At the r2SCAN+U level, Dy<sub>2</sub>MnO<sub>6</sub>Pt (space group #14) (remark: without scattering by spins) shows a κ<sub>L</sub> along a at 300 K (BTE, r2SCAN+U) of 2.80 W/m-K, a b-axis κ<sub>L</sub> at 300 K from the phonon BTE with r2SCAN+U of 3.21 W/m-K, a κ<sub>L</sub> along c at 300 K (r2SCAN+U, phonon BTE) of 2.60 W/m-K, a largest principal value of the r2SCAN+U BTE lattice thermal conductivity tensor at 300 K of 3.21 W/m-K and an orientation-averaged κ<sub>ph</sub> at 300 K with all elements monoisotopic (Boltzmann transport, r2SCAN with a Hubbard U correction) of 2.85 W/m-K.
At the DFT-r2SCAN level, Mg<sub>2</sub>O<sub>4</sub>Pb (space group #74) shows an atomic volume of 12.3 Å3/atom.
According to the Boltzmann equation for a metal (r2SCAN, scaled by Ziman's formula, with PBEsol's spin-orbit correction), BaIrIn2 (space group Cmcm) has a r2SCAN Ziman electron-phonon resistivity at 77 K, SOC-corrected where applicable of 10.20 μΩ cm.
At the r2SCAN+rVV10 level, the (111) surface of Ba<sub>2</sub>OTe (space group #129) (remark: perhaps lowered by a distortion) shows a γ<sub>surf</sub> of 0.38 J/m^2.
At the DFT-PBEsol level, the (10-11) surface of Ga<sub>4</sub>Ni<sub>3</sub>Rh (space group #146) (NSP calculation) shows a γ<sub>surf</sub> of 1.54 J/m^2.
According to DFT-HSE06, SiTeS (space group P-1) has a net spin moment of 0.00 μB/atom.
At the HSE06 with spin-orbit coupling where it matters, at 300 K level, CuGa2AsTe2 (space group I-4m2) shows a density of states effective mass for electrons m<sub>de</sub> with the HSE06 hybrid functional of 0.08 m_e.
According to Boltzmann transport at a constant relaxation time (r2SCAN's bands fitted to HSE06's, with spin-orbit coupling), CaIr<sub>2</sub>P<sub>2</sub> (space group #154) (temperature: 600, bands: hse06, doping: 19) has a thermopower at n = 10¹⁹ cm⁻³ and T = 600 K within the constant scattering time approximation of -484 uV/K, an electron inertial (conductivity) effective mass at 600 K for n = 10¹⁹ cm⁻³ of 1.11 m_e, an electron Fermi-surface complexity factor (carrier density 10¹⁹ cm⁻³, T = 600 K) of 3.0, an n-type PF_max (600 K, τ = 10 fs) of 35.7 μW/(cm K²), a maximum n-type power factor along the best axis at 600 K (τ = 10 fs) of 49.0 μW/(cm K²) and an n-type power factor anisotropy at 600 K (best-axis peak over worst-axis value at the same doping) of 1.7.
At the DFT-HSE06 level, O'3-sodium nickel oxide (space group #12) (temperature: 300) (remark: without scattering by spins) shows a phonon thermal conductivity in the direction of highest conductivity at 300 K from HSE06 Boltzmann transport calculations of 32.85 W/m-K, a mean lattice contribution to the thermal conductivity at 300 K with all elements monoisotopic (Boltzmann equation, HSE06) of 17.81 W/m-K, an a-axis lattice thermal conductivity at 300 K (BTE, HSE06) of 11.84 W/m-K, a b-axis lattice thermal conductivity at 300 K (HSE06, phonon BTE) of 32.85 W/m-K and a κ<sub>L</sub> along c at 300 K (HSE06, phonon BTE) of 7.85 W/m-K.
In the lab, Al2Se3 (Cc) shows a volume of 24.63 Å³/atom (diffraction). At the r2SCAN+rVV10 level, aluminum selenide (space group #109) shows an atomic volume of 27.2 Å3/atom.
According to DFT-r2SCAN, C<sub>2</sub>HfNb (space group #166) (wavelength: 633, thickness: 10) has a CIE 1976 colour parameter b* of -11, a CIELAB chroma of 12, a flat-surface solar absorptance of 48 %, a luminous transmittance in daylight (10 nm film) of 51 %, a width of the photon-energy range with indefinite permittivity of 0.00 eV and a polarization-dependent reflectance difference (633 nm) of 2 points.
According to r2SCAN+rVV10, Hg<sub>3</sub>S<sub>2</sub>Te (space group #9) has a net spin moment of 0.00 μB/atom.
According to HSE06 with spin-orbit coupling where it matters, averaged at 300 K, over all directions, Ba<sub>2</sub>GeS<sub>2</sub>Se<sub>2</sub> (space group #40) (carriers: holes) has a ⟨m<sub>h</sub>*⟩ (HSE06) of 1.01 m_e.
According to DFT-r2SCAN, brannerite-type zinc metavanadate has a heat of formation of -2.34 eV atom⁻¹.
At the DFT-r2SCAN level, AgSbSe (space group #31) shows an atomic volume of 25.3 Å3/atom.
At the DFT-r2SCAN level, the (10-2) surface of Ga<sub>2</sub>O<sub>10</sub>SbSr<sub>2</sub>Ta (space group #2) shows a γ<sub>surf</sub> of 1.27 J/m^2.
According to r2SCAN+U, Reuss's bound at 300 K, Ni<sub>4</sub>O<sub>5</sub>Zn (space group #12) has a bulk modulus at 300 K (Reuss average, r2SCAN+U) of 198.3 GPa.
At the DFT-r2SCAN level, the (210) surface of TiRhAs (space group Pnma) shows an E<sub>vac</sub> − E<sub>F</sub> of 4.37 eV.
At the DFT-r2SCAN level, Bi<sub>12</sub>O<sub>20</sub>Y (space group #197) shows a D<sub>calc</sub> of 9.09 g/cm^3, an energy above the convex hull of competing phases of 60 meV per atom, an atomization energy per atom of 4.09 eV atom⁻¹ and a DOS(E<sub>F</sub>) of 0.37 per eV per atom.
At the r2SCAN+U level, CuHgMn<sub>2</sub>O<sub>6</sub> (space group #1) shows a shear modulus of 37 GPa and a Young's modulus (Y) of 103 GPa.
According to DFT-HSE06, BeCu<sub>2</sub>S<sub>4</sub>Sn (space group #82) has a theoretical energy gap of 1.87 eV.
According to r2SCAN, with independent particles, Mo<sub>6</sub>RuTi (space group #123) has a k<sub>film</sub>(365 nm) of 3.57 and a film RI at 365 nm of 3.35.
According to DFT-r2SCAN, Cu<sub>2</sub>HgLa<sub>2</sub> (space group #65) has a D<sub>calc</sub> of 8.39 g/cm^3, an energy above the convex hull of competing phases of 9 meV per atom, an atomization energy per atom of 3.56 eV atom⁻¹ and a DOS(E<sub>F</sub>) of 0.80 per eV per atom.
According to DFT-r2SCAN, the (010) surface of CaO<sub>6</sub>Pb<sub>2</sub>Ru (space group #14) has a γ<sub>surf</sub> of 0.71 J/m^2.
According to r2SCAN+U, In<sub>2</sub>Te<sub>6</sub>Zn<sub>3</sub> (space group #146) has a heat of formation of -0.51 eV atom⁻¹.
At the r2SCAN+U level, Li<sub>5</sub>O<sub>8</sub>Si<sub>2</sub>V (space group #5) shows a bulk modulus B<sub>0</sub> of 80 GPa.
According to DFT-r2SCAN, Ni<sub>7</sub>Y<sub>2</sub> (space group #166) has an atomic volume of 13.8 Å3/atom.
According to r2SCAN+DMFT at 600 K with no U on the anions, paramagnetic, from the conductivity under 0.5 eV, Ti3CN2 (space group P-3m1) (double counting: following, bands: r2scan, kelvin: 600, wavelength: 5000) has a plasma energy from the DMFT conductivity integrated up to 0.5 eV of 6.28 eV.
At the r2SCAN+rVV10 level, Li<sub>2</sub>MgO<sub>4</sub>Ti (space group #119) shows a D<sub>calc</sub> of 3.55 g/cm^3, an energy above the convex hull of competing phases of 28 meV per atom and an atomization energy per atom of 5.59 eV atom⁻¹.
According to Boltzmann equation in the hybrid HSE06, with Ge's mass set to 220, zinc germanate (space group #148) (temperature: 300, mass of: Ge, mass: 220.0) has a coherence fraction κ<sub>C</sub>/κ<sub>L</sub> at 300 K (HSE06 phonon BTE, one element's mass changed) of 6.05 %, a proportion of heat-carrying phonon scattering due to 4-phonon interactions at 300 K (Peierls-Boltzmann equation, HSE06 hybrid functional, one element assigned a different mass) of 8.6 %, a κ<sub>L</sub>-weighted median phonon MFP at 300 K (HSE06 BTE, one element's atomic mass modified) of 81.7 nm, an a-axis lattice thermal conductivity at 300 K (BTE, HSE06, atomic mass of one element modified) of 4.76 W/m-K, a κ<sub>L</sub> along b at 300 K (BTE, HSE06, one element's mass modified) of 4.76 W/m-K and a lattice thermal conductivity along the c axis at 300 K (BTE, HSE06) with the atomic mass of one element altered of 8.87 W/m-K.
At the DFT-r2SCAN level, the (112) surface of AlNb<sub>5</sub>Sn<sub>2</sub> (space group #140) shows an E<sub>vac</sub> − E<sub>F</sub> of 3.94 eV.
According to DFT-r2SCAN, MgO<sub>6</sub>ReSr<sub>2</sub> (space group #12) has a lowest of the three principal plasma energies of 1.42 eV, a principal plasma energy ratio ħω_p,mid/ħω_p,max of 0.88, a flat-surface solar absorptance of 80 %, a luminous transmittance in daylight (10 nm film) of 95 %, a negative of the ratio of the real to the imaginary part of the permittivity at 633 nm of 0.00 and a R(633 nm) of 12 %.